DFT results

formula	space group	case	theory	remark	result	experiment
BaPBiO6	No. 149	-	PET-MAD-S 1.6+D3(BJ) (machine-learned potential)	-	mean atomic volume 14.5 Å3/atom	-
Cs4GaBr5	No. 79	-	HSE06	-	mean atomic volume 46.6 Å3/atom	-
2H-ScCuO2	No. 194	at 5 GPa	PBEsol	without LO-TO splitting	maximum zone-center phonon frequency (no LO-TO splitting) 769 cm⁻¹	-
Cd2SeS	No. 115	m/n superlattice, m = 2, n = 2	r2SCAN+D3(BJ)-ATM	-	mean atomic volume 26.7 Å3/atom	-
KCoO2	P4/nmm	-	HSE06	not the ground state; doubtful: two programs disagree under PBEsol	lowest ω_opt(Γ) (< 0 if imaginary) 104.7 cm⁻¹	-
La2AsTe	No. 123	-	HSE06	-	calculated energy band gap 0.00 eV	-
TlHF2	No. 166	-	HSE06	-	calculated Eg (direct) 5.613 eV	-
Cu2B2STeSe2	No. 5	-	PET-MAD-S 1.6 (machine-learned potential)	-	transverse sound velocity vt of the polycrystalline aggregate 2.935 km s⁻¹; θD^el 376.5 K	-
ZrSi4C5	No. 156	-	r2SCAN	doubtful	mh* (harmonic average over directions) 0.694 m₀	-
Ga2Al3P3As2	No. 160	-	PBEsol	-	average electron effective mass 0.35 m₀	-
Sr2As2O2S3	C2/m	-	PBEsol	without LO-TO splitting	maximum zone-center phonon frequency (no LO-TO splitting) 699 cm⁻¹	-
Nb4C2SeSTe2	No. 8	(100) biaxial strain, ε = +1%	HSE06+D3(BJ)	-	total energy per atom referenced to zero strain 3.246 meV atom⁻¹; average of the two in-plane principal stresses (tension taken as positive) 3.093 GPa	-
Cd4SeTe3	No. 115	-	PET-MAD-S 1.6 (machine-learned potential)	-	mean atomic volume 33.6 Å3/atom	-
In2GaN3	P-3m1	-0.75% uniaxial strain along [0001]	r2SCAN	-	total energy per atom referenced to zero strain 0.810 meV atom⁻¹; applied uniaxial stress (σ > 0 for tension) -2.894 GPa	-
RbLi2SbBr6	No. 148	(0001) biaxial strain, ε = -1.6%	vdW-DF-cx	without LO-TO splitting	maximum zone-center phonon frequency (no LO-TO splitting) 319 cm⁻¹	-
Cs2CdCl3I	No. 107	in the Cs2PbCl3I lattice	r2SCAN	without LO-TO splitting	maximum zone-center phonon frequency (no LO-TO splitting) 239 cm⁻¹	-
Ca3W2P6	No. 139	-	PBEsol	-	lowest ω_opt(Γ) (< 0 if imaginary) -169.7 cm⁻¹	-
TiSiS4	No. 141	-	PBEsol+DMFT	-	maximum long-time d-shell magnetic moment in the paramagnetic phase 0.000 μ_B; max. instantaneous d moment 1.477 μ_B	-
SnS2	No. 166	+4.5% [1-100] uniaxial strain, lateral dimensions fixed	HSE06+D3(BJ)	without LO-TO splitting	maximum zone-center phonon frequency (no LO-TO splitting) 361 cm⁻¹	unstrained SnS2 (P-3m1): highest zone-centre phonon = 339 cm⁻¹ (single crystal, room-temperature far-infrared reflectivity)
Ta4Ru3Al	No. 123	-	LDA	-	mean atomic volume 15.5 Å3/atom	-
LaSH	No. 187	-	HISS	-	mean atomic volume 18.2 Å3/atom	-
Be3CdZn2Te6	No. 156	-	PBEsol	-	mh* (harmonic average over directions) 0.358 m₀; Hill shear modulus 26.24 GPa; E_Hill 67.35 GPa; second-order elastic constant C11 86.28 GPa; second-order elastic constant C12 33.88 GPa	-
SnGeSe4	No. 112	-	r2SCAN	-	bulk modulus B0 23 GPa	-
PbSnSe2	No. 123	(001) biaxial strain, ε = -0.8%	BEEF-vdW	-	lowest ω_opt(Γ) (< 0 if imaginary) -63.08 cm⁻¹	-